First-principles data

1. BaGa2Ge2 in I4/mmm, no. 139: isotropic Eliashberg theory in PBEsol superconducting temperature by isotropic Eliashberg theory 5.0 K
2. Zn7Nb2N8 in F-43m, no. 216: PBEsol, at 300 K with vibrations volume at 300 K with vibrations by PBEsol 12.10 Å³ per atom
3. Sc2Tc3Ru in R-3m, no. 166: anisotropic Eliashberg theory in PBEsol superconducting temperature by anisotropic Eliashberg theory 9.5 K
4. PbMnTeI2 in P3m1, no. 156: r2SCAN+rVV10 holes' distance to the next band at their edge 0.35 eV, electrons' least distance to the next band, among the states near their edge 0.42 eV, holes' least distance to the next band, among the states near their edge 0.22 eV
5. Tl2Ge2Te3 in C2, no. 5: r2SCAN+rVV10 density 7.14 g/cm³, energy above competing phases 91 meV/atom, cohesive energy 3.03 eV/atom
6. potarite (PdHg) in P4/mmm, no. 123: DFT (r2SCAN) phonon-limited resistivity at 300 K along the best direction 2.98 μΩ cm
7. wurtzite ZnO in P63mc, no. 186: hybrid DFT (HSE06) complexity factor of the electrons in HSE06 1.0, density-of-states mass of the electrons in HSE06 0.25 mₑ, electron mass in HSE06, in the lightest direction 0.25 mₑ, electron mass in HSE06, in the heaviest direction 0.26 mₑ, assured complexity factor of the electrons in HSE06 1.0, assured density-of-states mass of the electrons in HSE06 0.25 mₑ
8. orthorhombic GeS: DFT (r2SCAN) volume 22 Å³/atom; vs experiment: volume = 20.48 Å³/atom (diffraction)